Simulation summary

Within r²SCAN+U, β-MnO2 [P42/mnm, no. 136] is found to have a density of 5.21 g/cm³ and an energy above competing phases of -71 meV/atom. In the lab, it shows a density of 5.06 g/cm³ (pyrolusite, single crystal). Cs3F7Mn [P4/mbm, no. 127] was studied in r²SCAN+U, where its formation energy equals -2.94 eV per atom. Cu2MgO4Zr [I-4m2, no. 119] was studied in r²SCANh, where its volume equals 10.9 Å³ per atom. Within r2SCAN, Co5Pd [P4/mmm, no. 123] is found to have a formation energy of 0.03 eV per atom. Within r2SCAN, H6LiRb2U [Fm-3m, no. 225] is found to have a formation energy of -0.15 eV per atom. Within r²SCAN+rVV10, LiAlTe2 [Cc] is found to have an energy above competing phases of -53 meV/atom. Bi4La3Pd3 [I-43d, no. 220] was studied in r²SCAN+rVV10, where its volume equals 26.2 Å³ per atom. Within PBE, ClFeO [Pmmn, no. 59] is found to have a volume of 18.5 Å³ per atom. Experiment gives ClFeO (Pmmn) a volume of 16.47 Å³/atom (diffraction). Within HSE06, Be3N2 [P63/mmc, no. 194] is found to have a formation energy of -1.12 eV per atom. In the lab, Be3N2 (P63/mmc) shows a formation enthalpy of -1.184 eV/atom (β, hexagonal, 298 K). Cr3O12Y2 [C2, no. 5] was studied in r²SCAN+U, where its volume equals 16.9 Å³ per atom. Within r²SCANh, Na6Ni3Sn7O20 [P-1] is found to have a largest atomic moment of 1.69 μB, a magnetisation of 0.05 T and a lead of parallel spins over the best other order of -1 meV per magnetic atom. K2PtS2 [Immm, no. 71] was studied in HSE06, where its calculated band gap equals 2.41 eV. Within HSEsol, Br3CsPb [Cmcm, no. 63] is found to have a formation energy of -1.38 eV per atom. Within r2SCAN, 3R β-CCuNS is found to have a magnetic moment of 0.00 μB per atom. Within PBE, CuIr [P4/mmm, no. 123] (no spin) is found to have a formation energy of 0.03 eV per atom. Co3S2 [R32, no. 155] was studied in r2SCAN, where its largest atomic moment equals 1.23 μB, its magnetisation equals 0.00 T, its size of the spin polarisation at Fermi level equals 0.0 % and its lead of parallel spins over the best other order equals -41 meV per magnetic atom.